Simulation summary

BeS in P-3m1, on the lattice of BeSe; B3PW91; theoretical electronic band gap: 5.02 eV; vs observed: unstrained BeS (F-43m): band gap = 5.5 eV
NiAg2 in I4/mmm; HSE06; theoretical electronic band gap: 0.00 eV
rhombohedral ordered In0.2Ga0.8P0.6Sb0.4 in R3m, +3% biaxial strain in the (0001) plane; AM05; strain energy per atom: 17.21 meV per atom; mean in-plane stress σ_∥ (positive = tensile): 3.661 GPa
hexagonal WTiRu6 in P-6m2; PET-MAD-S 1.6 (machine-learned potential); ΔE_f: -0.18 eV per atom
orthorhombic Sc3Ni in Immm; LDA; density of states within about 0.4 eV of the Fermi energy: 1.144 states/eV per atom
trigonal YScAlN3 in P3m1, +0.8% uniaxial strain along [1-100]; r²SCAN; volume: 11.5 A^3/atom
tetragonal TaW7 in P4/mmm; SCAN (remark: doubtful: it includes the strain energy of another functional's geometry); ΔE_f: -0.04 eV per atom
beta-cristobalite AlPO4 in F-43m; B1WC; volume: 17.4 A^3/atom; vs observed: AlPO4 (P3121): volume = 12.86 Å³/atom (diffraction)